Simulation summary

* trigonal BiI3 (bismuth(III) iodide) (P-31m): HSE06 hybrid DFT computed min. direct gap 2.843 eV; vs experimental value: BiI3 (R-3): smallest direct gap = 1.96 eV (single crystal, spectroscopic ellipsometry)
* orthorhombic B2CoFePt2 (Fmm2): DFT (PBEsol) density of states within about 0.2 eV of the Fermi energy 0.710 states/eV per atom, spin polarization near the Fermi level -40.88 %, highest spin magnetic moment among all atomic sites 2.270 μ_B
* wurtzite-derived zinc silicon nitride, +0.75% uniaxial strain along [100]: HSE06@PBE computed VBM–CBM gap 4.90 eV
* hexagonal Al3Cu3Ir2 (P-6m2): MACE-MPA-0 (machine-learned potential) G_Hill 42.57 GPa, Young's modulus E in the Hill approximation 117.0 GPa, C11 238.3 GPa, C12 165.3 GPa, C13 77.23 GPa, C33 278.4 GPa
* hexagonal CrPTi (P-62m), at 5 GPa: rSCAN density of states within about 0.2 eV of the Fermi energy 0.478 states/eV per atom
* HfTi2VO8 (Pm), +0.8% uniaxial strain along [100]: BLYP highest spin magnetic moment among all atomic sites 0.982 μ_B
* GaN (gallium mononitride), -1.5% biaxial strain in the (11-20) plane: DFT (PBE) a-axis lattice constant 3.189 angstrom, c-axis lattice parameter 5.163 angstrom, ρ 6.040 g/cc, ⟨d_NN⟩ 1.951 angstrom, d_min(Ga–first shell) 1.951 angstrom, maximum first-shell Ga–neighbour separation r_max 1.958 angstrom; vs experimental value: unstrained GaN (hexagonal, P63mc): a = 3.18, c = 5.166 Å, density = 6.1 g/cm³ (293 K)
* orthorhombic Li2MnF6 (lithium hexafluoromanganate(IV)) (Cmmm): DFT (PBEsol) ρ 3.115 g/cc, ⟨d_NN⟩ 1.808 angstrom, a-axis lattice constant 6.241 angstrom, cell length b 6.877 angstrom, c-axis lattice parameter 9.083 angstrom
* monoclinic ordered Sn0.5Ge0.5Te (C2/m), R-3m order: SCAN (remark: doubtful: it includes the strain energy of another functional's geometry) total energy with respect to the C2-ordered phase -2.738 meV/atom
* hexagonal CaGaLi (P-6m2), -1.6% biaxial strain in the (0001) plane: DFT (PBEsol) (remark: doubtful) density of states within about 0.2 eV of the Fermi energy 0.891 states/eV per atom, energy difference ΔE with respect to the unstrained lattice 3.023 meV/atom
* W4S3Se5 (P3m1), -2% biaxial strain in the (0001) plane: r2SCAN+D3(BJ) m_h* (harmonic average over directions) 0.976 m0, energy difference ΔE with respect to the unstrained lattice 13.84 meV/atom, average of the two in-plane principal stresses (tension taken as positive) -5.772 GPa
* SnSiO4 (Cmmm), -3% biaxial strain in the (100) plane: rigid-ion Morse (force field) (remark: without LO-TO splitting) highest optical phonon frequency at Γ 998 1/cm
* hexagonal N3TaTiW (P-6): r2SCAN meta-GGA density of states within about 0.4 eV of the Fermi energy 0.137 states/eV per atom
* cubic perovskite barium metagermanate, at 4 GPa: HSE06 hybrid DFT computed min. direct gap 0.787 eV
* tetragonal CO4Si (I41md), +1.2% uniaxial strain along [110]: PET-OMat-S (machine-learned potential) volume per atom 9.8 Å^3/atom
* Mg10InPb (P-62m): PET-OMat-S (machine-learned potential) volume per atom 23.5 Å^3/atom